formula & symmetry & system & method & remark & result & observed \\
\hline
MnSi & Pm-3m & - & r²SCAN & without LO-TO splitting & highest Γ-point phonon frequency 372 1/cm & MnSi (P213): highest zone-centre phonon = 452 cm⁻¹ (single crystal, 17 K, Raman scattering) \\
ordered Hf0.5Zr0.5GeO4 & Cm & on the lattice of HfTiGe2O8 & HSE06+BSE & - & E_b (lowest direct exciton) 0.937 eV; energy of the first bright exciton 5.387 eV; refractive index n at 589 nm with electron-hole interaction 1.987 & - \\
MgSrO2 & P4/nmm & on the lattice of BaMgO2 & r²SCAN & - & calculated lowest direct band-gap energy E_dir 3.487 eV & - \\
CoHfGe2 & P4/nmm & +1.5% biaxial strain in the (110) plane & HSE06 & - & softest optical mode frequency at q = 0 (negative if unstable) 91.49 1/cm & - \\
V2Ba2O7 & C2/m & - & r²SCAN+D3(BJ) & - & orientationally averaged electronic relative permittivity ε_r,∞ 3.338; directionally averaged long-wavelength refractive index 1.827 & - \\
Pt2TaS3Te2Se & Cm & - & HISS & doubtful: it includes the strain energy of another functional's geometry & excess enthalpy over a mechanical mixture of Cm TaPt2S3Se3 and Cm TaPt2S3Te3 -15.28 meV/atom & - \\
Mo5W & C2/m & - & r²SCAN & - & average volume per atom 15.7 Å3/atom & - \\
IrLu2MgO6 & R-3 & - & PBEsol & - & density of states within about 0.2 eV of the Fermi energy 0.543 states/eV per atom; spin polarization near the Fermi level -47.86 %; Voigt–Reuss–Hill shear modulus 51.99 GPa; E_Hill 136.4 GPa; elastic constant C11 256.9 GPa; elastic constant C12 126.3 GPa & - \\